DFT results

Q: What does PET-MAD-S 1.6 (machine-learned potential) give for PbSnHfTiO6 (space group No. 216) (at 6 GPa)?
A: The volume is 13 Å³/atom.

Task: estimate the PET-OMat-S (machine-learned potential) result for ZrRuN2 (space group No. 166) (+2.4% shear strain between [0001] and [1-100]).
Answer: energy relative to the unstrained cell 3.727 meV/atom and shear stress 4.610 GPa

Q: What does PET-OMat-S+D3(BJ) (machine-learned potential) give for InSc5GaN7 (space group Cm)?
A: The volume is 11 Å³/atom.

Q: What does HSE06@PBE give for vacancy-ordered double perovskite Cs2SnCl6 (+1.5% biaxial strain in the (001) plane, other dimensions held)?
A: The calculated smallest direct gap is 4.059 eV.
In the lab, unstrained Cs2SnCl6 (Fm-3m) shows an optical gap of 4.89 eV (powder, diffuse reflectance).

Q: What does PBEsol give for Ba2MnVO6 (space group No. 25)?
A: The longest distance from Mn to its first shell of neighbours is 2.020 Å.

Task: estimate the HSE06@PBE result for InGa3N4 (space group No. 156) (-0.8% uniaxial strain along [0001]).
Answer: calculated smallest direct gap 1.499 eV
As measured, InGa3N4 (alloy, P63mc) has a band gap of 2.55 eV (film, 105 nm, 295 K, optical transmission).

Q: What does r2SCAN give for CsI (space group No. 225) (-3% biaxial strain in the (001) plane)?
A: The lowest optical phonon at the zone centre (negative if imaginary) is 56.16 cm⁻¹.

Task: estimate the PBEsol result for Na2Se (space group No. 194) (on the lattice of Na2S).
Answer: calculated smallest direct gap 1.297 eV

Task: estimate the PET-MAD-S 1.6+D3(BJ) (machine-learned potential) result for AsSbSeTe2 (space group No. 8).
Answer: lowest optical phonon at the zone centre (negative if imaginary) 31.81 cm⁻¹

Q: What does PET-MAD-S 1.6 (machine-learned potential) give for Heusler LaAg2In (+1.5% biaxial strain in the (110) plane)?
A: The energy relative to the unstrained cell is 1.714 meV/atom and the mean in-plane stress, positive in tension is 0.785 GPa.

Task: estimate the GFN1-xTB (tight binding) result for InGa2P3 (space group No. 44) (at 1 GPa).
Answer: shear modulus (Hill average) 36.10 GPa, Young's modulus (Hill average) 93.71 GPa, Poisson's ratio (Hill average) 0.298, longitudinal speed of sound in a polycrystal 5.489 km/s, transverse speed of sound in a polycrystal 2.945 km/s and elastic Debye temperature 343.8 K

Q: What does PBEsol give for ScAlN2 (space group No. 166)?
A: The formation energy is -1.7 eV/atom.